Q: What does r²SCAN give for trigonal VTaC (P3m1)?
A: The net moment is 0.00 μB/atom.

Q: What does r²SCAN give for the (10-12) surface of MgO (P63/mmc)?
A: The surface energy is 2.08 J/m2.
Measurements on MgO (Fm-3m) find a surface energy of 1.2 J/m² (experimental).

Task: estimate the r²SCAN result for Sm2YAu3Sb4 (R-3m).
Answer: energy of formation -0.77 eV/atom

Q: What does r2SCAN+rVV10 give for the trigonal Sc2AgNaO4 (01-14) surface (P-3m1)?
A: The surface energy is 1.25 J/m2.

Task: estimate the HSE06 result for OsTe2 (Pa-3).
Answer: computed least direct gap 0.53 eV and computed band gap with spin-orbit coupling 0.30 eV

Task: estimate the r²SCAN result for hcp Tc (no spin).
Answer: density 11.45 g/cm³, cohesive energy 6.25 eV/atom and states at Fermi level 0.898 per eV per atom
As measured, Tc (P63/mmc) has a density of 11490 kg/m³, or 11.49 g/cm³ (isotope 99Tc) and a cohesive energy of 648 kJ/mol (standard atomisation enthalpy).

Q: What does r²SCAN give for orthorhombic In4Pt2Th5 (Pbam)?
A: The volume is 26.7 Å³/atom.

Task: estimate the r2SCAN+rVV10 result for Pb2Bi2Cu2O4TeSe (Pmma).
Answer: shear modulus 27 GPa and Young's modulus 68 GPa

Q: What does r2SCAN+rVV10 give for rhombohedral ordered InTe0.25Se0.75 (R-3m)?
A: The energy of formation is -0.59 eV/atom.

Task: estimate the r2SCAN+U+rVV10 result for black dioptase (CuSiO3) (R-3).
Answer: computed band gap 2.62 eV
In experiments on it, the band gap is 3.52 eV (dehydrated dioptase, powder, 300 K, UV-VIS reflectance).

Task: estimate the HSE06 result for triclinic ordered Na1.5Li0.5WMo2Se4 (P-1).
Answer: computed least direct gap 1.85 eV and computed band gap with spin-orbit coupling 1.77 eV

Q: What does GGA-PBEsol give for tetragonal IrCaSi (P4/nmm)?
A: The net moment is 0.00 μB/atom.

Task: estimate the r2SCAN+U+rVV10 result for rhombohedral CuGdO3 (R-3c).
Answer: shear modulus 85 GPa and Young's modulus 221 GPa

Q: What does r²SCAN give for the tetragonal GaFe2 (103) surface (I4/mmm)?
A: The work function is 4.69 eV.

Q: What does r2SCAN+rVV10 give for the orthorhombic Bi10Ti6La2Na (001) surface (Fmmm)?
A: The work function is 3.45 eV.

Task: estimate the r2SCAN+rVV10 result for monoclinic K16ZnO2C7N14 (C2/m).
Answer: net moment 0.00 μB/atom

Q: What does HSE06 give for monoclinic MnS2C2N2 (C2/m)?
A: The computed band gap is 3.70 eV.
When MnS2C2N2 (C2/m) is measured, the band gap is 4.2 eV (powder, diffuse reflectance).

Q: What does HSEsol give for rhombohedral Y2SrO4 (R3m)?
A: The computed band gap is 5.13 eV.
In the lab, Y2SrO4 (Pnma) shows a band gap of 6.1 eV (vacuum-ultraviolet reflectance).

Task: estimate the r²SCAN result for the monoclinic ZrEuSi2O7 (110) surface (C2) (remark: may be polar).
Answer: surface energy 1.33 J/m2

Task: estimate the r²SCAN result for the orthorhombic ordered Ba0.5Ca0.5Sn (001) surface (Pmmn).
Answer: surface energy 0.28 J/m2

Q: What does HSE06 give for tetragonal Al4ZnCuCsGe4S12 (I-4)?
A: The computed band gap is 2.88 eV.

Task: estimate the r²SCAN result for tetragonal Cu4Te2SI (I-42m).
Answer: shear modulus 18 GPa and Young's modulus 49 GPa

Task: estimate the r²SCAN result for orthorhombic Pd2GeP (Pmc2_1).
Answer: energy of formation -0.34 eV/atom

Q: What does r²SCAN give for triclinic LiCu4Mg5S5O20F5 (P-1)?
A: The density is 3.45 g/cm³, the energy above competing phases is 67 meV/atom and the cohesive energy is 4.54 eV/atom.